First-principles data

r2SCAN run on ZrCu5 in F-43m finished: heat of formation = -0.1 eV atom⁻¹
a Pourbaix diagram (r²SCAN, with tabulated energies of ions and oxides) run on Ga2Se5 in I4/m, No. 87, pH: 7 finished: Gibbs free energy relative to the stable Pourbaix phases at 1.23 V and pH 7 = 3.37 eV atom⁻¹, fraction of atoms, not counting oxygen and hydrogen, that pass into solution or the gas phase at pH 7 and a potential of 1.23 V = 71 %, Pilling–Bedworth ratio for the O-containing solids formed at pH 7 and 1.23 V = 0.3
PBEsol run on InGaTe3 in Cc, No. 9 finished: net magnetization = 0.0 μB/atom
r²SCAN+rVV10 run on Lu4Al2O9 in P21/c finished: net magnetization = 0.0 μB/atom
r²SCAN, from the optical spectrum run on LaGeBi in Cmcm, No. 63, wavelength: 633, thickness: 10 finished: plasma frequency of the conduction electrons = 4.88 eV
r2SCAN run on LiNi4O5 in I4/m finished: calculated band-gap energy = 0.0 eV
Boltzmann equation in r²SCAN run on Cu2HgSiS4 in Pmn21, No. 31 finished: directionally averaged lattice thermal conductivity κ_L at 300 K from the r2SCAN phonon BTE = 1.48 W m-1 K-1, κ_lat along the lowest-conductivity axis (T = 300 K, BTE, r²SCAN) = 1.18 W m-1 K-1, r2SCAN Boltzmann-transport lattice thermal conductivity anisotropy (highest/lowest direction) at 300 K = 1.44, average phonon broadening relative to mode frequency at 300 K from the BTE with the r2SCAN functional = 4.07 %, off-diagonal fraction κ_OD/κ_L at 300 K (BTE, r2SCAN) = 9.87 %
Boltzmann equation in r²SCAN+U run on LaCu7O12 in Im-3, No. 204 finished: mean relative phonon linewidth at 300 K (BTE, r2SCAN+U) = 0.86 %